Simulation summary

Formula, Symmetry, Case, Method, Remark, Result, expt.
AuSi4Sb2, "C2/m, monoclinic", -1% biaxial strain in the (001) plane, hybrid DFT (HSE06), -, cell volume per atom 21.2 Å³ per atom, -
CsHSb2MoO9, P21/c, on the lattice of CsHP2MoO9, hybrid DFT (HSE06), -, calculated band gap 3.92 eV, -
Ni2AgSn6, C2/m, +0.75% biaxial strain in the (001) plane, DFT-PBEsol, -, cell volume per atom 21.0 Å³ per atom, -
HfZrTiSe6, "Cm, monoclinic", -1% uniaxial strain along [100], GAM, -, calculated band gap 0.00 eV, -
CoNi4Cu3, Cmm2, -, DFT-PBEsol, -, cell parameter a 4.937 Å; lattice constant b 7.031 Å; lattice parameter c 4.938 Å; density ρ 9.385 g/cm³; mean distance to the closest neighbouring atom 2.434 Å, -
Nb2RuIrO8, "Imm2, orthorhombic", "+1.5% biaxial strain in the (001) plane, other dimensions held", DFT (LDA), -, N(E) within ~0.4 eV of EF 0.353 states/eV per atom; DOS spin polarization near EF -9.45 %; maximum site-projected spin moment 0.343 μ_B; E_strain 9.314 meV per atom; mean biaxial stress (tension positive) 8.866 GPa, -
Zr2TiBi, "Cmcm, orthorhombic", -, DFT-PBEsol, -, density ρ 8.418 g/cm³; mean distance to the closest neighbouring atom 2.890 Å; cell parameter a 3.906 Å; lattice constant b 20.09 Å; lattice parameter c 4.418 Å; Zr-site bond length averaged over the 12 nearest neighbours 3.118 Å, -
Cd4Sn4Se7Te, "Pmm2, orthorhombic", -, DFT-PBEsol, -, formation energy -0.32 eV per atom, -
Pu2Rh2In, "P4/mbm, tetragonal", -, DFT-PBEsol, -, incompressibility 118 GPa, -
MnFe, Cmme, -, DFT-PBEsol, -, density ρ 8.612 g/cm³; mean distance to the closest neighbouring atom 2.379 Å; cell parameter a 2.747 Å; lattice constant b 3.923 Å; lattice parameter c 7.929 Å; Mn-site bond length averaged over the 8 nearest neighbours 2.395 Å, -
C12H12N2Te2, "P-1, triclinic", -, r2SCAN0, -, calculated direct band gap 2.998 eV, -
WSTe, F-43m, -, SevenNet-0 (machine-learned potential), -, cell volume per atom 23.6 Å³ per atom, -
SrRu2Se6, "P-31m, trigonal", -, DFT-PBEsol, -, cell volume per atom 22.2 Å³ per atom, -
CrRu2, "C2/m, monoclinic", -1.2% biaxial strain in the (001) plane, DFT (r2SCAN), -, cell parameter a 9.486 Å; lattice constant b 2.637 Å; lattice parameter c 6.296 Å; density ρ 11.06 g/cm³; mean distance to the closest neighbouring atom 2.552 Å; minimum distance from Ru to its nearest neighbors 2.543 Å, -
Y2Fe3RuGe4, "C222, orthorhombic", -, MACE-MPA-0 (machine-learned potential), -, incompressibility 96 GPa, -
tantalum arsenide, "Cmcm, orthorhombic", -, DFT-PBEsol, -, calculated band gap 0.00 eV, -
Cs2Rb2HgSb2, "R-3m, rhombohedral", +1% biaxial strain in the (0001) plane, DFT (r2SCAN), -, calculated direct band gap 1.181 eV, -
Zr2NiSbP, "P63/mmc, hexagonal", -, MACE-MPA-0 (machine-learned potential), -, formation energy -0.93 eV per atom, -
WMoS3Se, -, "sheet, +2% uniaxial strain in its plane, at right angles to a shortest lattice vector", WC, -, directional harmonic mean hole mass ⟨1/mh*⟩⁻¹ 2.708 mₑ, -
Hf4Fe4Cu2Rh2AlIn3, "Fmm2, orthorhombic", +1% biaxial strain in the (001) plane, DFT-PBEsol, -, cell parameter a 8.841 Å; lattice constant b 8.868 Å; lattice parameter c 12.41 Å; density ρ 11.21 g/cm³; mean distance to the closest neighbouring atom 2.640 Å; minimum distance from Al to its nearest neighbors 2.578 Å, -
Y4BiSb3, "Cmmm, orthorhombic", -, SCAN+rVV10, doubtful: it includes the strain energy of another functional's geometry, formation energy -1.25 eV per atom, -
In2Al3AsBi4, "R3m, rhombohedral", on the lattice of In2Al3AsSb4, DFT-PBEsol, -, incompressibility 60 GPa, -
LiPd2In, "Fm-3m, cubic", on the lattice of ZrPd2In, DFT-PBEsol, -, N(E) within ~0.2 eV of EF 0.461 states/eV per atom; mean Fermi speed 7.041 10⁵ m/s; elastic stiffness constant C11 50.25 GPa; elastic stiffness constant C12 56.73 GPa; elastic stiffness constant C44 37.57 GPa, -
ScPd, "Cmmm, orthorhombic", -, OFR2, -, cell volume per atom 17.6 Å³ per atom, ScPd (Pm-3m): volume = 17.69 Å³/atom (diffraction)